DFT results

C6H4S4 [P-1] (at 4 GPa) was studied in r2SCAN+D3(BJ), where its volume equals 12 Å³ per atom. As measured, C6H4S4 (P-1) at ambient pressure has a volume of 14.46 Å³/atom (100 K, diffraction).
Within GGA-PBEsol, Cs<sub>2</sub>AuBi intermetallic [Cmcm] is found to have a volume of 42 Å³ per atom.
Within r2SCAN meta-GGA, YAB (YAl<sub>3</sub>B<sub>4</sub>O<sub>12</sub>) (at 4 GPa) is found to have a volume of 9 Å³ per atom. Experiment gives YAl3B4O12 (R32) at ambient pressure a volume of 9.02 Å³/atom (diffraction).
ScPt2Cd [P4/mmm] was studied in GGA-PBEsol, where its volume equals 17 Å³ per atom.